With DFT-PBEsol, we obtain for CoPt2NiSi4 (No. 6) ((001) plane strained biaxially by +1%) a density of states within about 0.2 eV of the Fermi energy of 0.259 states/eV per atom, an energy relative to the unstrained structure of 2.768 meV atom⁻¹ and an average in-plane stress (tensile positive) of 3.266 GPa.
With BLYP, we obtain for Y2PCl2F (No. 47) a density of states within about 0.2 eV of the Fermi energy of 0.234 states/eV per atom.
Calculations on L12 Pd3Fe (No. 221) with WC yield a density of states within about 0.2 eV of the Fermi energy of 0.815 states/eV per atom, a mean magnitude of the group velocity on the Fermi surface of 3.101 10⁵ m/s, a spin polarization ratio near the Fermi energy of -45.67 % and a highest spin magnetic moment among all atomic sites of 3.322 μB. When it is measured, the ordered moment is 3 μB (for Fe, neutron diffraction).
With DFT-PBEsol, we obtain for Ti3SSe5 (P3m1) a density of states within about 0.2 eV of the Fermi energy of 0.297 states/eV per atom.
Calculations on AuInSn2 (No. 164) with DFT-PBE yield a density of states within about 0.2 eV of the Fermi energy of 0.353 states/eV per atom and a mean magnitude of the group velocity on the Fermi surface of 9.271 10⁵ m/s.
With LAK, we obtain for face-centered cubic Ni a density of states within about 0.2 eV of the Fermi energy of 1.081 states/eV per atom, a mean magnitude of the group velocity on the Fermi surface of 3.845 10⁵ m/s, a spin polarization ratio near the Fermi energy of -77.32 % and a highest spin magnetic moment among all atomic sites of 0.809 μB. Experiment gives it an ordered moment of 0.6 μB (for Ni, reduced to saturation at 0 K).
Calculations on famatinite (Cu3SbS4) ((001) plane strained biaxially by +1.5%) with DFT (LDA) (remark: doubtful) yield a density of states within about 0.2 eV of the Fermi energy of 0.219 states/eV per atom.
Calculations on simple cubic BaBiO3 with DFT-r2SCAN yield a density of states within about 0.2 eV of the Fermi energy of 0.159 states/eV per atom.